Benchmark for SnSe (Pnma)

Direct gap: expt.: 1.07 eV (smallest direct gap, orthorhombic (GeS-type, Pnma), single crystal, 20 K, photoreflectance); 1.05 eV (smallest direct gap, orthorhombic layered Pmcn, 300 K, polarised white-light reflection/transmission); 1.3 eV (smallest direct gap, bulk); 1.2 eV (smallest direct gap, orthorhombic, 300 K) | calculated: HSE06 0.64 eV; HSE06+D3 0.87 eV
Band gap: expt.: 0.9 eV (Pnma, indirect); 0.91 eV (300 K, optical absorption edge); 0.89 eV (orthorhombic (GeS-type, Pnma), single crystal, 300 K, optical absorption); 0.8 eV (orthorhombic layered (GeS type), single crystal, 300 K, optical reflectance) | calculated: vdW-DF-cx 0.00 eV; HSE06 0.29 eV; PBE 0.00 eV; PBEsol 0.00 eV; HSE06+D3 0.75 eV